Computed values

DFT-HSE06 run on ZrPdSn in F-43m, -1.5% biaxial strain in the (111) plane finished: calculated min. direct gap = 1.330 eV
GW (G₀W₀@PBE) run on RbO3Cl in R3m, #160 finished: calculated min. direct gap = 8.778 eV
GLLB-SC run on BiScS3, sheet finished: calculated min. direct gap = 3.739 eV
HSE06@PBE run on GaAlAs2 in P3m1, #156 finished: calculated min. direct gap = 1.564 eV
GW (G₀W₀@PBE) run on YTaO4 in Cmmm, #65 finished: calculated min. direct gap = 4.133 eV [experiment: YTaO4 (C2/c): band gap = 5.0 eV (transmittance)]
revTPSS run on ZrTiO4 in Cm finished: calculated min. direct gap = 3.076 eV [experiment: ZrTiO4 (alloy, Pbcn): band gap = 3.65 eV (diffuse reflectance at room temperature)]
DFT-PBE run on CsTlF3 in Fm-3m, #225, biaxial ε_∥ = -1.6%, (110) plane finished: calculated min. direct gap = 2.634 eV
DFT-HSE06 run on Ga2SbAs in F-43m, #216 finished: calculated min. direct gap = 0.169 eV [experiment: GaAs0.5Sb0.5 (alloy, F-43m): band gap = 0.81 eV]
HSE06@PBE run on K2NiF4-type Ca2SiO4 finished: calculated min. direct gap = 7.122 eV
LDA (VWN) run on HgBr in I4/mmm, #139, uniaxial strain ε = +0.8% along [100] finished: calculated min. direct gap = 2.441 eV
optB88-vdW run on Sn3GeSi2N8 in Pm, #6, biaxial ε_∥ = -0.75%, (010) plane finished: calculated min. direct gap = 1.347 eV
DFT (LDA) run on MoWTe4 in C2/m, +3.6% uniaxial strain along [010] finished: calculated min. direct gap = 0.885 eV
HSE06@PBE run on Hf3ZrO8 in Pmm2, #25, with the lattice vectors of Hf3GeO8 finished: calculated min. direct gap = 6.466 eV
HSE06@PBE run on Ga4TeSe3 in P3m1, #156 finished: calculated min. direct gap = 0.847 eV
PBE0@PBE run on Ta2O5 in Pmm2, #25, under biaxial strain of +2% in the (001) plane, other dimensions fixed finished: calculated min. direct gap = 4.932 eV [experiment: unstrained Ta2O5 (Amm2): band gap = 4.0 eV (powder, diffuse reflectance)]
DFT-HSE06 run on HfZrSe4, 2D sheet, uniaxially strained by -3% along a shortest lattice vector finished: calculated min. direct gap = 0.762 eV